DFT results

crystal, symmetry, case, observed, theory, volume [Å³ per atom]
La3CuSnSe7, #173, -, -, r2SCAN, 26.7
CsTaF6, #45, without spin polarization, -, r2SCAN, 20.5
ThOsPO, #129, -, -, r2SCAN, 16.3
Li2P2S6, C2/m, -, volume 20.67 Å³/atom (diffraction), r2SCAN, 21.2
La2ThPb, #123, -, -, PBEsol, 30.3
CsAc(CO3)2, #166, -, -, r2SCAN, 18.1
PtGaSe, #14, -, -, HSE06, 18.6
Ba3Nb10O20, P2/m, -, -, r2SCAN, 12.8
Hg2UO4, #10, -, -, r2SCAN+rVV10, 17.0
MgAl2Se4, Fd-3m, -, -, HSE06, 22.2
Sr4Nb3O9, #71, -, -, r2SCAN+rVV10, 14.4
AgIn3, #221, -, -, r2SCAN, 23.4
LaNiAsO, P4/nmm, -, -, r2SCAN, 17.4
CuBe2B, #225, -, -, r2SCAN, 8.1
Ba2AsBr, #166, -, -, r2SCAN+rVV10, 38.0
Bi12ThO20, #197, -, -, r2SCAN, 16.5
CuCrO2, R-3m, -, volume 10.91 Å³/atom (diffraction), r2SCAN+U, 10.9
CsAu2PS4, #23, -, -, r2SCAN+rVV10, 26.8
LuNiCd4, #63, -, -, r2SCAN, 20.4
TlTa(BO3)2, #148, -, -, PBEsol, 13.1
YbNi2GeP, #107, -, -, r2SCAN, 14.8
Ba2Cd3Bi4, #64, -, -, r2SCAN+rVV10, 31.5
LiGeBr3, #62, -, -, r2SCAN+rVV10, 25.3
Y2O3, #167, -, Y2O3 (Ia-3): volume 14.81 Å³/atom (diffraction), PBEsol, 14.3